GeSi3 [Cmcm], uniaxial strain ε = +4.5% along [001] | r2SCAN | longest Ge–neighbour distance in the first coordination sphere 2.436 angstrom | mean ε_trans -0.883 %
IrCu3Al8 [C2] | MACE-MPA-0 (machine-learned potential) | G_Hill 43.55 GPa | aggregate Young's modulus Y (VRH) 116.9 GPa | Poisson's ratio (Hill) 0.342 | polycrystalline longitudinal sound velocity 5.764 km s⁻¹ | transverse acoustic velocity vT in polycrystalline form 2.823 km s⁻¹ | θD from the mean sound velocity 381.4 K
LuAlO3 (lutetium orthoaluminate) [P63/mmc] | r2SCAN | volumetric mass density 7.319 g/cc | average distance from each atom to its closest neighbor 1.925 angstrom | lattice constant a 3.376 angstrom | avg. NN distance at the Lu site (6 neighbors) 2.215 angstrom [experiment: a = 3.614, c = 10.5 Å; LuAlO3 (Pnma): density 8.4 g/cm³ (298 K, Ce-activated)]
cubic Rb3Bi, uniaxial strain ε = -0.75% along [111] | PBE+D3 | E_strain 0.202 meV atom⁻¹ | applied uniaxial stress (σ > 0 for tension) -0.164 GPa
Mg2CdZnS4 [P4mm] | PBEsol | softest optical mode frequency at q = 0 (negative if unstable) -48.39 cm-1
HfZr4CN4 [Imm2] | LDA | average DOS within approximately ±0.2 eV of the Fermi level 0.311 states/eV per atom
Ga3O4 [Fd-3m] | GFN1-xTB (tight binding) | average volume per atom 11.8 Å^3/atom
AlB2-type TiB2 [P6/mmm] | PET-OMAD-S (machine-learned potential) | average volume per atom 8.4 Å^3/atom [experiment: volume 8.59 Å³/atom (diffraction)]
RuCo2NiSi8 [R3m], uniaxial strain ε = -3% along [0001] | PBEsol | average DOS within approximately ±0.4 eV of the Fermi level 0.341 states/eV per atom
VOCl (vanadium oxymonochloride) [Pmmn], +2.25% isotropic strain within the (001) plane | rev-vdW-DF2 | magnetic moment 0.67 μB/atom
TaNbP2 [Imm2], Imm2 order with 17% unlike pairs | r2SCAN | average volume per atom 15.8 Å^3/atom
K2SnTe3 [Cmce], -1.5% biaxial strain in the (010) plane | PBE | average volume per atom 37.0 Å^3/atom [experiment: unstrained K2SnTe3 (Cmce): volume 36.01 Å³/atom (170 K, diffraction)]
TiMoN2 [P-6m2] | r2SCAN | average volume per atom 9.7 Å^3/atom
Nb2W3 [I4/mmm] | r2SCAN | lattice constant a 3.207 angstrom | unit-cell edge length c 16.17 angstrom | volumetric mass density 14.72 g/cc | average distance from each atom to its closest neighbor 2.771 angstrom
Cs5SrCaP3 [I-4m2] | revPBE+D3(BJ) | calculated Eg 0.28 eV
trigonal elemental selenium, uniaxial strain ε = -0.8% along [11-20] | PBE+D3(BJ) | average volume per atom 24.1 Å^3/atom [experiment: unstrained Se (P3221): volume 27.10 Å³/atom (diffraction)]
BaSr2Ti3O9 [P4/mmm] | r2SCAN | average volume per atom 12.2 Å^3/atom
HfPdS4 [P2/m] | rVV10 | B0 41 GPa
ZnTe [P63mc], started as P63mc (form 1) | PBEsol | average volume per atom 27.9 Å^3/atom [experiment: ZnTe (F-43m): volume 28.22 Å³/atom (diffraction)]
CuZr [Pm-3m] | LDA | average volume per atom 16.1 Å^3/atom
Hg6S5Se [P3m1] | PBE | volumetric mass density 7.211 g/cc | average distance from each atom to its closest neighbor 2.608 angstrom | lattice constant a 4.276 angstrom | unit-cell edge length c 20.98 angstrom | avg. NN distance at the Hg site (4 neighbors) 2.621 angstrom
BaCdOS [Cmcm] | PBEsol | CBM effective mass 0.23 m0
hcp Ru [P63/mmc] | GFN1-xTB (tight binding) (remark: without LO-TO splitting) | highest-frequency Γ mode without LO–TO splitting 202 cm-1
RbKPtI6 [F-43m], -0.75% uniaxial strain along [111] | PBEsol | lattice constant a 11.09 angstrom | volumetric mass density 5.266 g/cc | average distance from each atom to its closest neighbor 2.943 angstrom | minimum first-shell distance around K 3.904 angstrom | longest K–neighbour distance in the first coordination sphere 3.934 angstrom | mean ε_trans 0.202 %